When ordered Cd₀.₅Hg₀.₅BrI (space group P4̄m2, No. 115) (-3% biaxial strain in the (001) plane) is calculated with PBE+D3(BJ), the a is 4.186 Å, the c is 12.33 Å, the density ρ is 5.586 g/cc, the mean NN distance is 2.733 Å, the shortest Cd–neighbor distance in the first coordination shell is 2.797 Å and the longest Cd–X distance (X = first-shell neighbor) is 2.797 Å.
When InGaAl5As7 (space group Cm) (-1% uniaxial strain along [010]) is calculated with PET-OMat-S (machine-learned potential), the cell volume per atom is 24 Å^3/atom.
We ran RPBE on PtPd₂Ni₃Si₃ (space group Amm2, No. 38) (remark: doubtful: it includes the strain energy of another functional's geometry) and found that its formation energy from the elements is -0.6 eV per atom.
We ran r2SCAN+D3(BJ)-ATM on ordered Sn₀.₂₅Si₀.₅Ge₀.₂₅O₂ (space group P1, No. 1) and found that its calculated E_g (direct) is 3.920 eV.
We ran r2SCAN on VMn₂Sn (space group Fm3̄m, No. 225) (remark: doubtful) and found that its elastic-constant Debye temperature T_D is 317.0 K.
We ran PBEsol on ordered AlP₀.₂₅As₀.₇₅ (space group P4̄3m, No. 215) (+2% uniaxial strain along [001]) and found that its E_strained − E_unstrained is 2.077 meV per atom and its uniaxial stress (+ tensile, − compressive) is 1.555 GPa.
We ran PBEsol+D3(BJ) on rock-salt AgBr (space group Fm3̄m, No. 225) and found that its cell volume per atom is 22 Å^3/atom. Experimentally, it has a volume of 24.07 Å³/atom (diffraction).
We ran PBEsol on AgBO2 (space group P21/c) and found that its density ρ is 5.526 g/cc, its mean NN distance is 1.592 Å, its a is 6.421 Å, its cell parameter along the b axis is 4.465 Å, its c is 6.324 Å and its conventional unit-cell parameter β is 92.46 deg.
We ran SevenNet-0 (machine-learned potential) on Hf₂GeO₆ (space group P3̄m1, No. 164) and found that its cell volume per atom is 10 Å^3/atom.
When CuCo2AlO4 (space group C2/m) (at 6 GPa) is calculated with PBE, the density of states N(E) averaged over approximately E_F ± 0.2 eV is 0.322 states/eV per atom.
When ordered ZnS₀.₂Se₀.₆Te₀.₂ (space group Imm2, No. 44) (+0.8% biaxial strain in the (001) plane) is calculated with PBE (remark: without LO-TO splitting), the highest optical phonon frequency at Γ is 273 cm-1.
When wurtzite MgTe (space group P6₃mc, No. 186) is calculated with r2SCAN, the electron band mass is 0.19 m_0.
We ran PBE+D3 on BaIn2 (space group P4/nmm) (-4.5% uniaxial strain along [110]) and found that its cell volume per atom is 33 Å^3/atom.
When Sr2ZrTiO6 (space group P4/mmm) is calculated with PBE, the cell volume per atom is 13 Å^3/atom.
When ordered Mg₀.₅Cd₀.₅Se₀.₂₅Te₀.₇₅ (space group C2, No. 5) is calculated with PET-OMAD-S+D3(BJ) (machine-learned potential), the cell volume per atom is 31 Å^3/atom.
When NiAsS₃ (space group C2/m, No. 12) (on the lattice of NiPS3) is calculated with rev-vdW-DF2, the mean NN distance is 2.293 Å and the average distance from the As site to its 4 nearest neighbors is 2.390 Å.
We ran PBEsol on Sc₄In₃N₇ (space group R3̄m, No. 166) (R-3m order with 43% unlike pairs) and found that its formation energy from the elements is -1.3 eV per atom.
When Fe₂CoNi (space group Pmmm, No. 47) (+1% biaxial strain in the (001) plane) is calculated with LDA, the a is 2.438 Å, the cell parameter along the b axis is 3.469 Å, the c is 4.811 Å, the density ρ is 9.358 g/cc, the mean NN distance is 2.379 Å and the shortest Fe–neighbor distance in the first coordination shell is 2.353 Å.
We ran r2SCAN on BaCaHf2O6 (space group P4/mmm) (at 10 GPa) (remark: doubtful) and found that its orientationally averaged effective hole mass (harmonic average) is 1.238 m_0.
We ran PET-MAD-S 1.6 (machine-learned potential) on AuAg₉In₂ (space group Cmmm, No. 65) and found that its formation energy from the elements is 0.0 eV per atom.
When BiSbO₄ (space group Cmmm, No. 65) (+1.6% uniaxial strain along [010]) is calculated with TPSS, the calculated E_g is 1.0 eV.
We ran r2SCAN on ordered MgHf₀.₅Zr₀.₅O₃ (space group P4/mmm, No. 123) and found that its electron band mass is 0.30 m_0.
We ran PBE on Li₂MnCl₄ (space group Fmmm, No. 69) (+3% biaxial strain in the (001) plane, other dimensions held) and found that its largest single-site spin moment (m_max) is 4.407 μB, its E_strained − E_unstrained is 6.795 meV per atom and its mean biaxial stress (tension positive) is 1.810 GPa.
We ran rVV10 on SnBiSbS₄ (space group R3m, No. 160) and found that its formation energy from the elements is -0.5 eV per atom.
We ran PBEsol on Cs₄PtNiH₄ (space group P4/mmm, No. 123) and found that its electron band mass is 0.41 m_0.
We ran PBEsol on β-Si₃N₄ (space group P6₃/m, No. 176) and found that its electron band mass is 0.50 m_0. In the lab, Si3N4 (amorphous) shows an electron mass of 0.5 m_e (film, approximate value).
When ordered Sn₀.₅Si₀.₅O₂ (space group Cmmm, No. 65) is calculated with CHGNet 0.3.0 (machine-learned potential) (remark: without LO-TO splitting), the highest optical phonon frequency at Γ is 794 cm-1.
We ran PBEsol on ordered YNi₄Ga₀.₅Al₀.₅ (space group Cmmm, No. 65) (-0.5% biaxial strain in the (010) plane) and found that its cell volume per atom is 14 Å^3/atom.
We ran LDA on CoNiGeSi (space group Pm, No. 6) (+6.75% shear strain between [001] and [010]) and found that its density of states N(E) averaged over approximately E_F ± 0.2 eV is 0.383 states/eV per atom.
We ran HSE06 on ordered CdSnS₀.₅Se₁.₅ (space group R3m, No. 160) and found that its calculated E_g (direct) is 0.826 eV.
When TiMoN₂ (space group P6̄m2, No. 187) is calculated with PBE, the density of states N(E) averaged over approximately E_F ± 0.2 eV is 0.606 states/eV per atom and the average Fermi velocity is 2.506 10⁵ m/s.
When rock-salt ScP (space group Fm3̄m, No. 225) is calculated with HSE06, the calculated E_g is 0.0 eV. In experiments on ScP (Fm-3m), the band gap is 1.1 eV (p to d gap).